When a (110) slab of CsCl-type TiOs (8.7 Å thick) is calculated with GGA-PBE (remark: doubtful: it includes the strain energy of another functional's geometry), the surface energy is 2.87 J/m². We ran PBE+D3(BJ) on a sheet of 4H-stannic sulfide (4-layer-thick film) and found that its theoretical band gap is 1.27 eV. In experiments on bulk SnS2 (4-layer polytype, P63mc), the band gap is 2.22 eV (optical absorption). We ran r²SCAN on rhombohedral SnCdSeTe (R3m) and found that its density of states within about 0.4 eV of the Fermi level is 0.142 states/eV per atom. We ran HSE06@PBE on a sheet of trigonal ordered InSe₀.₅S₀.₅ (P3m1) (2-layer-thick film) and found that its theoretical band gap is 1.86 eV. When a sheet of NbMoSe₄ is calculated with GGA-PBEsol (remark: doubtful), the density of states within about 0.4 eV of the Fermi level is 0.546 states/eV per atom. When a (001) slab of γ-tin difluoride (P4₁2₁2) (8.2 Å thick) is calculated with HSE, the theoretical band gap is 4.60 eV. When the (100) surface of LaScAl2O6 (Imm2) (10.7 Å film) is calculated with r²SCAN (remark: doubtful: the cells may differ in a second way, such as a distortion that only some of them made, so their differences needn't come from the stated change), the theoretical band gap is 4.07 eV. We ran LDA on TaNbN2 (P-6) and found that its volume is 11.0 Å³ per atom. We ran GGA-PBE on tetragonal Fe₂CoPd (P4/mmm) and found that its magnetic moment is 1.94 μB per atom. We ran PBE+D3 on a sheet of monoclinic BiSbSeTe₂ (Pm) (1-layer) (remark: doubtful: it includes the strain energy of another functional's geometry) and found that its formation energy is -0.15 eV per atom. When tetragonal TiMoN (I4₁md) is calculated with r²SCAN, the density of states within about 0.4 eV of the Fermi level is 0.669 states/eV per atom. We ran HSE03 on a sheet of HfS2 and found that its electron affinity is 4.96 eV. When a Br substitutional on Se (site 4 of 4) in a sheet of BiSb₃Se₄Te₂ (1/8 substitution) is calculated with HSE (remark: doubtful), the net spin moment of the cell is 0.500 μB and the largest spin moment on one atom is 0.044 μB. When a Sc substitutional on Hf in C14 HfAl₂ (1/12 substitution) is calculated with GGA-PBEsol, the density of states within about 0.4 eV of the Fermi level is 0.378 states/eV per atom. We ran LDA on cubic CoCuAl (F-43m) and found that its density of states within about 0.4 eV of the Fermi level is 1.149 states/eV per atom and its largest spin moment on one atom is 0.001 μB. When a (110) film of YPtCd (~8 Å thick, outermost Cd replaced by Hg) is calculated with GGA-PBEsol, the theoretical band gap is 0.00 eV. When a (100) slab of epsilon-Ag₃Sn (7.2 Å thick) is calculated with GGA-PBEsol, the surface energy is 0.80 J/m². We ran PBEsol+D3 on cubic ordered Al₀.₇₅In₀.₂₅N (Pm-3m) (remark: doubtful: it includes the strain energy of another functional's geometry) and found that its energy of mixing from AlN and InN in the Fm-3m structure is 238.0 meV/atom. We ran GGA-PBEsol on a (11-20) slab of trigonal ScYAlN₃ (P3m1) (4.7 Å thick) and found that its ionization energy is 3.45 eV. We ran GGA-PBE on an Al substitutional on Ge (site 2 of 2) in trigonal Pt₂Ge (P31m) (1/9 substitution) and found that its substitution energy is -1.26 eV. We ran LDA on Ga substituting for Ge in diamond-cubic Ge (Fd-3m) (1 in 32) and found that its substitution energy is 0.14 eV. We ran r²SCAN+D3(BJ) on a neutral S-on-Mo antisite defect in trigonal TiMoS₃Se (P3m1) (relative to the pure elements, supercell of 24 atoms) and found that its formation energy is 5.96 eV. When a C substitutional on N in rhombohedral ordered Sc₀.₅In₀.₅N (R-3m) (1/14 substitution) is calculated with mBJ, the theoretical widest gap near the Fermi level is 1.686 eV and the theoretical gap between filled and empty levels is 0.385 eV. When a (001) slab of orthorhombic indium monoiodide (InI) (Cmcm) (14.1 Å thick) is calculated with GGA-PBEsol, the mean distance to the nearest neighbour is 3.180 Å, the distance between the film's outermost nuclei is 11.72 Å and the shortest distance between two atoms is 3.152 Å. When CaCu5-type YNi₅ is calculated with GGA-PBEsol, the magnetic moment is 0.23 μB per atom. When trigonal Zr₃STe₅ (P3m1) is calculated with r²SCAN+rVV10, the density of states within about 0.4 eV of the Fermi level is 0.250 states/eV per atom. We ran r²SCAN on a sheet of ordered SnS₀.₂₅Se₁.₇₅ and found that its theoretical widest gap near the Fermi level is 1.054 eV and its theoretical gap between filled and empty levels is 1.054 eV. When a neutral Si vacancy (next to 3 Mo, 5 Si and 2 W) in WMoSi4 (Cmmm) (48-atom cell) is calculated with GGA-PBE, the density of states within about 0.4 eV of the Fermi level is 0.245 states/eV per atom. When a neutral Si-on-Ge antisite defect in rhombohedral ordered Ge₁.₅Si₁.₅N₄ (R-3m) (relative to the pure elements, supercell of 28 atoms) is calculated with GGA-PBE, the formation energy is -2.53 eV. We ran MACE-MPA-0 (machine-learned potential) on a (11-20) slab of rhombohedral BaTiNi₂Sb₂ (R3m) (4.3 Å thick) and found that its surface energy is 0.88 J/m². We ran PBE+D3 on a (100) slab of tetragonal Al₂BP₃ (I-4m2) (3.6 Å thick) and found that its theoretical smallest direct gap is 1.718 eV. We ran LDA on the (11-20) surface of MgBe2As2 (P-3m1) (15.1 Å film) and found that its electron affinity is 4.07 eV.